DFT results

At the r²SCAN+rVV10 level, NaBiTe2 (Fd-3m, No. 227) (remark: without LO-TO splitting) shows a maximum zone-center phonon frequency (no LO-TO splitting) of 147 cm⁻¹.
At the r²SCAN's bands fitted to HSE06's (with spin-orbit coupling) level, chalcopyrite-type zinc tin phosphide (temperature: 300, bands: hse06, doping: 20) shows an E_g used (HSE06+SOC, < 0 for band overlap) of 1.71 eV.
At the HSE06 level, O'3-NaNiO2 (C2/m) shows a V/N of 9.8 Å³ per atom. Measurements on it find a volume of 9.98 Å³/atom (diffraction).
At the r2SCAN level, BaSrLuBiO6 (Pc, No. 7) shows a high-frequency relative permittivity of 4.51, a min. optical phonon freq. (Γ point) of 71 cm⁻¹, a top of the phonon spectrum at Γ with the LO–TO correction applied of 675 cm⁻¹, an ω_min of the polar optical modes of 71 cm⁻¹ and a zero-frequency birefringence of 0.234.
According to r²SCAN+rVV10, from the elastic constants, Mg2ZnTe3 (Cc, No. 9) has a longitudinal elastic wave velocity of the polycrystalline aggregate of 3.83 km s⁻¹, a v_t (polycrystal) of 1.92 km s⁻¹ and a θ_D from the elastic constants C_ij of 200 K.
According to r2SCAN, a (011) slab of Cs2OsO5 (Fmm2, No. 42) has an E_surf of 0.17 J/m².
At the r2SCAN level, BaMg5Sn2 (Immm, No. 71) shows a total magnetic moment per atom of 0.00 μ_B/atom.
According to r²SCANh, Sr2DyTaO6 (P21/c) (remark: 4f levels left out) has a computed E_gap of 5.29 eV.
At the r²SCAN with the gap of G0W0@r²SCAN, with independent particles level, magnesium aluminate spinel (gap: G0W0) shows a max. principal optical refractive index extrapolated to zero photon energy of 1.62 and a Wemple–DiDomenico oscillator energy of 15.9 eV.
According to r²SCAN+U, In3VO6 (Ia-3) has a minimum optical vibrational frequency of 97 cm⁻¹.
At the r²SCAN+rVV10 level, defect chalcopyrite cadmium gallium telluride shows a mass per unit volume of 5.66 g cm⁻³, a formation energy with respect to competing phases of -16 meV/atom and a cohesive energy per atom of 2.93 eV per atom. Measurements on it find a density of 5.77 g/cm³ (defect chalcopyrite).
At the r2SCAN level, Dy3MgMn4Si4 (P4mm) shows a min. optical phonon freq. (Γ point) of 56 cm⁻¹ and a maximum zone-center phonon frequency without the nonanalytic correction of 326 cm⁻¹.
At the r2SCAN level, Hf3ZrN (C2/m, No. 12) shows a total magnetic moment per atom of 0.00 μ_B/atom.
At the HSEsol level, potassium triniobate (P2_1/c, No. 14) shows a V/N of 12.8 Å³ per atom. In the lab, KNb3O8 (Cmcm) shows a volume of 14.91 Å³/atom (diffraction).
According to r2SCAN, BeSO4 (I-4) has a r2SCAN high-frequency relative permittivity of 2.34.
According to r2SCAN, BaMgGe (P4/nmm, No. 129) has a V/N of 28.7 Å³ per atom. Experiment gives it a volume of 28.42 Å³/atom (diffraction).